crystal & space group & case & method & remark & calculated band gap [eV] & measured \\
\hline
Al2 Ga3 In1 N6 & R3 & -1% biaxial strain in the (11-20) plane & HSE06@PBE & - & 3.28 & - \\
Zn3Hg4STe6 & R3m & - & HSE06 & - & 0.42 & - \\
Rh2CoAs & I4/mmm & - & PBEsol & - & 0.00 & - \\
Co3 Mn1 Pd1 & Imm2 & - & HSE06 & - & 0.00 & - \\
Se1 Te1 Tl1 Y1 & P-6m2 & - & HSE06 & - & 1.43 & - \\
Mo1 Si2 Zr2 & C2/m & - & HSE03 & - & 0.00 & - \\
zircon-type ScVO4 & I41/amd & - & r2SCANh & - & 3.94 & optical gap 3.49 eV (77 K, lowest band of the luminescence excitation spectrum) \\
O1 P1 U1 & P4/nmm & - & HSE06 & doubtful & 0.00 & - \\
Br1 Cl2 Cu3 Te6 & P1 & - & HSE06 & - & 0.00 & - \\
C5FeO5 & C2/c & at 1.5 GPa & HSE06+D3(BJ) & - & 4.76 & - \\
orthorhombic Sb2Se3 & Pnma & - & HSE06 & - & 1.38 & band gap 1.2 eV (orthorhombic, 0 K, approximate) \\
MnCuCo4Sn2 & P4/mmm & +0.75% biaxial strain in the (001) plane & r2SCAN & doubtful: it relaxed to a cell whose proportions differ from the given one's by over 8% & 0.00 & - \\
Al5 Ni1 Ru4 & C2/m & -1.5% uniaxial strain along [010] & HSE06 & - & 0.00 & - \\
Ba2 O6 Se1 Zn1 & Fm-3m & - & HSE06 & - & 1.46 & - \\
Cu1 Mg4 Pd3 & Cmmm & - & HSE12s & - & 0.00 & - \\
Li1 O1 Tl1 & Pmmn & - & rVV10 & - & 0.62 & - \\
beta-Fe2O3 & - & - & r2SCAN & - & 0.39 & band gap 1.9 eV (β) \\
InAlB2P4 & I-42m & - & HSE06 & - & 1.26 & - \\
Co2 Ni2 Pd1 Pt5 & P2/m & -2% uniaxial strain along [100] & PBEsol & - & 0.00 & - \\
Ag2 Hg1 Se3 Si1 Te1 & Cm & - & HSE06 & doubtful & 0.83 & - \\
C1 O2 & Pbcn & - & HISS & - & 9.33 & - \\
Mg2SnZnO4 & P2/m & at 4 GPa & M06-SX & - & 1.29 & - \\
D019 Mn3Ga & P63/mmc & at 4 GPa & r2SCAN & not the ground state & 0.00 & Mn3Ga (tetragonal DO22, I4/mmm) at ambient pressure: band gap 0 eV (a metal, no gap) \\
B2 Nb3 & P4/mbm & -1.2% biaxial strain in the (001) plane & r2SCAN & - & 0.00 & unstrained B2 Nb3 (P4/mbm): band gap 0 eV (metallic, no gap) \\